Calculated properties

WSeS (tungsten sulfoselenide) [C2/m, monoclinic]
functional: r2SCAN+D3(BJ)-ATM
calculated lowest direct band-gap energy E_dir: 1.671 eV
experimental value: WSeS (alloy, P63/mmc): optical gap = 1.77 eV (1 layer, micro-photoluminescence peak)

(110)-oriented chalcopyrite BeSiAs₂ surface, film 11.3 angstroms in thickness
functional: LAK
calculated lowest direct band-gap energy E_dir: 1.455 eV

BN [P-6m2], sheet, 4 layers
functional: non-SCC DFTB+LJ (tight binding)
calculated lowest direct band-gap energy E_dir: 3.936 eV
experimental value: BN (hexagonal layered, P63/mmc): smallest direct gap = 6.36 eV (film, 300 K, photocurrent excitation spectroscopy)

low cristobalite (silica), (100) facet, film 5.0 angstroms in thickness
functional: PBE+D3(BJ)
calculated lowest direct band-gap energy E_dir: 5.819 eV
experimental value: bulk SiO2 (P42/mnm): optical gap = 8.75 eV (single crystal, 290 K, optical absorption threshold)

OsS₂ (osmium disulfide) [Pnnm, orthorhombic]
functional: HSE06 hybrid DFT
calculated lowest direct band-gap energy E_dir: 1.264 eV

Zn₂SrAs₂ [P3̄m1, trigonal]
functional: HSE06 hybrid DFT
calculated lowest direct band-gap energy E_dir: 1.096 eV

InGaP2 [Pmn21]
functional: PBE0@PBE
calculated lowest direct band-gap energy E_dir: 2.514 eV
experimental value: Ga0.5In0.5P (alloy, F-43m): band gap = 1.98 eV

ordered GeS₀.₅Se₀.₅ [P2₁/m, monoclinic], ultrathin sheet, number of layers: 1
functional: HSE06@PBE
calculated lowest direct band-gap energy E_dir: 2.007 eV
experimental value: bulk GeS0.5Se0.5 (alloy, Pnma): smallest direct gap = 1.38 eV (polarised absorption and photoreflectance)

CsI (cesium iodide), slab cut parallel to the (110) plane, thickness t ≈ 11 Å
functional: HSEsol
calculated lowest direct band-gap energy E_dir: 4.384 eV

(100)-oriented tetragonal zirconia surface, film 5.4 angstroms in thickness
functional: HSE06@PBE
calculated lowest direct band-gap energy E_dir: 4.429 eV
experimental value: ZrO2 (tetragonal, P42/nmc): smallest direct gap = 5.87 eV (film, nanostructure, 5 nm layers in Al2O3 nanolaminate, Al2O3 absorption subtracted, optical transmission and reflection)

(100)-oriented Sr₂Li₂CTe surface [Pmn2₁, orthorhombic], film 8.2 angstroms in thickness
functional: HSE06@PBE
calculated lowest direct band-gap energy E_dir: 0.650 eV

(100)-oriented GeSc₂Te₄ surface [I4̄m2, tetragonal], film 14.6 angstroms in thickness
functional: HSE06 hybrid DFT
calculated lowest direct band-gap energy E_dir: 1.256 eV

ordered In₀.₇₅Ga₀.₂₅Te₀.₅Se₀.₅ [Cm, monoclinic], ultrathin sheet, number of layers: 2
functional: PBE+D3
calculated lowest direct band-gap energy E_dir: 0.891 eV

(112̄0)-oriented Al₂NP surface [P3m1, trigonal], film 8.7 angstroms in thickness
functional: HSE06 hybrid DFT
calculated lowest direct band-gap energy E_dir: 1.966 eV

(112̄0)-oriented CuPt-ordered Ga₀.₅Al₀.₅As surface, film 8.1 angstroms in thickness
functional: HSE06@PBE
calculated lowest direct band-gap energy E_dir: 2.161 eV

sinoite (disilicon dinitride oxide)
functional: PBE0@PBE
calculated lowest direct band-gap energy E_dir: 7.258 eV